Simulation summary

[r²SCAN] hexagonal Ba-Ni compound BaNi [P6₃/mmc] (remark: without LO-TO splitting): maximum zone-center phonon frequency (no LO-TO splitting) = 264 1/cm
[BEEF-vdW] tetragonal KPt₂P₂ (potassium platinum phosphide) [I4/mmm]: density of states within about 0.2 eV of the Fermi energy = 0.442 states/eV per atom
[r2SCAN+SOC] tetragonal V-Sn compound V₂Sn [I4/mmm], biaxial ε∥ = +1%, (100) plane: density of states within about 0.2 eV of the Fermi energy = 0.631 states/eV per atom, Fermi velocity averaged over the Fermi surface = 3.357 10⁵ m/s, ΔE vs. the undeformed cell = 2.184 meV per atom, average in-plane stress (tensile positive) = 2.267 GPa
[GGA-PBEsol] rhombohedral Na₂SiSeO₆ [R3], biaxial ε∥ = +2.25%, (112̄0) plane: static relative permittivity = 8.6
[GGA-PBEsol] tetragonal ordered In₀.₈Al₀.₂Sb [I4̄m2]: shear modulus (VRH average) = 21.52 GPa, VRH Young's modulus = 55.54 GPa, C11 = 77.44 GPa, C12 = 21.42 GPa, C13 = 34.38 GPa, C33 = 62.27 GPa
[HSEsol] trigonal TaWS₂Se₂ [P3m1], +3% biaxial (0001) strain at constant perpendicular cell length: density of states within about 0.2 eV of the Fermi energy = 0.370 states/eV per atom
[GGA-PBEsol] cubic Y₃InO (yttrium indium oxide) [Pm3̄m]: volume = 21.0 Å³ per atom
[MACE-MPA-0 (machine-learned potential)] rhombohedral ordered Ta₀.₂Nb₀.₈ [R3̄m] (remark: doubtful: it relaxed to a cell whose proportions differ from the given one's by over 8%): C44 = 43.55 GPa, Poisson's ratio (Hill) = 0.421, aggregate compressional wave velocity VP = 4.578 km s⁻¹, S-wave velocity of the polycrystalline material = 1.687 km s⁻¹, Debye temperature derived from elastic moduli = 216.4 K; vs experiment: Ta0.2Nb0.8 (alloy, Im-3m): Debye temperature 257 K (calorimetric, low-temperature specific heat)
[SCAN+rVV10] rhombohedral CdGa₄P₄Se [R3m], +0.5% strain applied along the [0001] axis: computed band-gap energy = 1.51 eV
[MS-PBEl] rhombohedral GaAlSe₃ (gallium aluminum selenide) [R3c]: E_form = -0.57 eV atom⁻¹
[WC] hcp gold [P6₃/mmc] (remark: doubtful): Fermi velocity averaged over the Fermi surface = 12.86 10⁵ m/s
[r2SCAN+D3(BJ)] hexagonal Mg-Rh compound MgRh₅ [P6̄2m]: computed band-gap energy = 0.00 eV
[r²SCAN] LuPdAs [Pnma]: E_form = -1.26 eV atom⁻¹
[r²SCAN] HfZrMo2Si2 [I4mm]: calculated density = 8.450 g/cm^3, mean NN distance = 2.687 Å, a-axis lattice constant = 3.772 Å, c lattice constant = 14.30 Å, average distance from the Mo site to its 8 nearest neighbors = 2.666 Å
[r²SCAN] Cr2Pt3 [I4/mmm] (remark: doubtful: it relaxed to a cell whose proportions differ from the given one's by over 8%): wavenumber of the lowest-lying optical phonon at the Brillouin zone centre (negative if imaginary) = 68.29 1/cm
[PET-MAD-S 1.6+D3(BJ) (machine-learned potential)] trigonal BeZn₂Te₃ (beryllium zinc telluride) [P3m1], at 2 GPa: volume = 25.1 Å³ per atom